First-principles data

We ran DFT (PBEsol) on CCTO (calcium copper titanate) and found that its V/N is 10.0 Å3/atom. Experiment gives CaCu3Ti4O12 (Im-3) a volume of 10.15 Å³/atom (diffraction). When GeO₅Sc₂ (C2/c) is calculated with DFT (r2SCAN), the V/N is 11.0 Å3/atom. When HfW4O12 (I4/mmm) is calculated with r2SCAN+U, the V/N is 12.7 Å3/atom. We ran DFT (r2SCAN) on LiZn2AlSe4 (I-42m) and found that its V/N is 22.8 Å3/atom. We ran r2SCAN+rVV10 on BiS₄Sc₆ (P6₃/mmc) and found that its V/N is 19.9 Å3/atom. When Ba2HfO4 (I4/mmm) is calculated with r2SCAN+rVV10, the V/N is 16.6 Å3/atom. We ran DFT (r2SCAN) on Bi₂Ca₃Te₆ (R-3m) and found that its V/N is 34.5 Å3/atom. When BCo₂Fe (Pnma) is calculated with DFT (r2SCAN), the V/N is 9.5 Å3/atom. When Ba₂GaNi₂ (P-3m1) is calculated with r2SCAN+rVV10, the V/N is 28.3 Å3/atom. We ran r2SCAN+rVV10 on cubic SrSnO3 (Pm-3m) and found that its V/N is 13.3 Å3/atom. Experiment gives SrSnO3 (Pnma) a volume of 13.07 Å³/atom (diffraction). When Ca₅Ni₃ (I4/mcm) is calculated with DFT (r2SCAN), the V/N is 24.6 Å3/atom. We ran DFT (r2SCAN) on C₂MgO₆Sr (R-3) and found that its V/N is 11.5 Å3/atom. When Zr3NbC2N2 (R-3m) is calculated with DFT (r2SCAN), the V/N is 12.1 Å3/atom. When AgInS₅Zn₃ (P1) is calculated with DFT (r2SCAN), the V/N is 21.4 Å3/atom. When Pd₂Sb₃Sr₃ (Cmcm) is calculated with DFT (r2SCAN), the V/N is 27.2 Å3/atom. We ran revTPSS on MnNi₅ (Cmmm) and found that its V/N is 10.7 Å3/atom. When Cu₃LaNi₂ (P6/mmm) is calculated with DFT (r2SCAN), the V/N is 14.7 Å3/atom. When CuCrP₂S₆ (CCPS) (P2₁/c) is calculated with r2SCAN+rVV10, the V/N is 19.7 Å3/atom. Measurements on CuCrP2S6 (Pc) find a volume of 19.53 Å³/atom (diffraction). When Y6SeO12 (R-3) is calculated with DFT (r2SCAN), the V/N is 13.2 Å3/atom. When CuNi7S16 (P-1) is calculated with hybrid DFT (HSE06), the V/N is 15.8 Å3/atom. We ran DFT (r2SCAN) on alpha-B₂FeO₄ and found that its V/N is 8.2 Å3/atom. We ran hybrid DFT (HSE06) on BiNaO₆Pb₂ (R3) and found that its V/N is 14.4 Å3/atom. We ran DFT (r2SCAN) on Hf₁₅RuSi₁₆ (Cm) and found that its V/N is 16.7 Å3/atom. We ran DFT (r2SCAN) on AsPt₆ (P4/mmm) and found that its V/N is 16.0 Å3/atom. When MnPd₈Te₂ (C2/m) is calculated with DFT (r2SCAN), the V/N is 16.8 Å3/atom. When P₂PrRh₂ (P4/nmm) is calculated with DFT (r2SCAN), the V/N is 16.7 Å3/atom. We ran DFT (r2SCAN) on AlCa₄FO₁₉Si₄Ti₃ (P-1) and found that its V/N is 11.3 Å3/atom. When C15b HfNi₅ is calculated with DFT (r2SCAN), the V/N is 12.1 Å3/atom. When LuNiP (P6₃/mmc) is calculated with DFT (r2SCAN), the V/N is 15.9 Å3/atom. When Ca7Bi3N2 (Cmmm) is calculated with DFT (r2SCAN), the V/N is 25.0 Å3/atom. We ran DFT (r2SCAN) on LiPt₃ (Pm-3m) and found that its V/N is 14.3 Å3/atom. We ran DFT (r2SCAN) on C₄Nb₃Zr (Cmmm) and found that its V/N is 11.7 Å3/atom.